| Formula | Space group | Case | Method | Remark | Result | experiment |
|---|---|---|---|---|---|---|
| HfSeTe | Cm | V_Se⁰ (site 3 of 3), supercell of 27 atoms | r2SCAN+D3(BJ) | - | density of states within about 0.4 eV of the Fermi energy 0.380 states/eV per atom | - |
| In2Ga2STe5 | Cm | neutral Ga interstitial, 30-atom cell | DFT-PBEsol | - | density of states within about 0.4 eV of the Fermi energy 0.238 states/eV per atom | - |
| HfZrAuAg | P4mm | - | DFT (LDA) | - | density of states within about 0.4 eV of the Fermi energy 0.527 states/eV per atom | - |
| InGa₂ | Fd-3m | Sn_Ga, 1 out of 16 | DFT-r2SCAN | doubtful | density of states within about 0.4 eV of the Fermi energy 0.417 states/eV per atom | - |
| HfTiMoCo | F-43m | V_Ti⁰, supercell of 32 atoms | DFT-PBEsol | - | density of states within about 0.4 eV of the Fermi energy 1.072 states/eV per atom; spin polarisation in the vicinity of the Fermi level -2.31 %; total spin moment per cell 0.815 μ_B; largest single-site spin moment (m_max) 0.076 μ_B | - |
| HfTiZn2 | Fm-3m | - | DFT-PBEsol | - | density of states within about 0.4 eV of the Fermi energy 0.598 states/eV per atom | - |
| PdPtSb₂ | P-3m1 | Sn_Sb, 1 out of 18 | WC | - | density of states within about 0.4 eV of the Fermi energy 0.510 states/eV per atom | - |
| Au₇AgGa₂Sb₂ | I4/mmm | - | HSE12s | - | density of states within about 0.4 eV of the Fermi energy 0.341 states/eV per atom | - |
| LaPtAs | P6₃/mmc | Pt_As⁰, supercell of 36 atoms | MS1 | - | density of states within about 0.4 eV of the Fermi energy 0.324 states/eV per atom | - |
| Fe₃Pt₂Ni₃ | Pmmm | Fe_Pt⁰, supercell of 32 atoms | DFT-PBEsol | - | density of states within about 0.4 eV of the Fermi energy 0.879 states/eV per atom; spin polarisation in the vicinity of the Fermi level -38.33 %; total spin moment per cell 46.59 μ_B; largest single-site spin moment (m_max) 2.982 μ_B | - |
| Zr3Cr2N5 | C2/m | neutral Zr vacancy (site 2 of 2), 30-atom cell | DFT-HSE06 | - | density of states within about 0.4 eV of the Fermi energy 0.136 states/eV per atom; spin polarisation in the vicinity of the Fermi level -42.46 %; total spin moment per cell 14.8 μ_B; largest single-site spin moment (m_max) 2.554 μ_B | - |
| D0c Pt₃Al | - | Au_Pt (site 1 of 2), 1 out of 24 | DFT-PBEsol | - | density of states within about 0.4 eV of the Fermi energy 0.495 states/eV per atom | - |
| Pt₃Si | Pnma | Sb_Si, 1 out of 8 | DFT-r2SCAN | - | density of states within about 0.4 eV of the Fermi energy 0.317 states/eV per atom | - |
| rocksalt CrN | - | - | DFT-PBEsol | not the ground state | density of states within about 0.4 eV of the Fermi energy 1.032 states/eV per atom; spin polarisation in the vicinity of the Fermi level 46.65 %; largest single-site spin moment (m_max) 1.683 μ_B | ordered moment 2.4 μB (for Cr, in the orthorhombic phase below the Néel point, by neutron diffraction) |
| TiCo₂NiSi₅ | P3m1 | Nb_Ti, 1 out of 4 | rev-vdW-DF2 | - | density of states within about 0.4 eV of the Fermi energy 0.401 states/eV per atom | - |
| Ti₂GeN | R-3m | - | DFT-HSE06 | - | density of states within about 0.4 eV of the Fermi energy 0.500 states/eV per atom | - |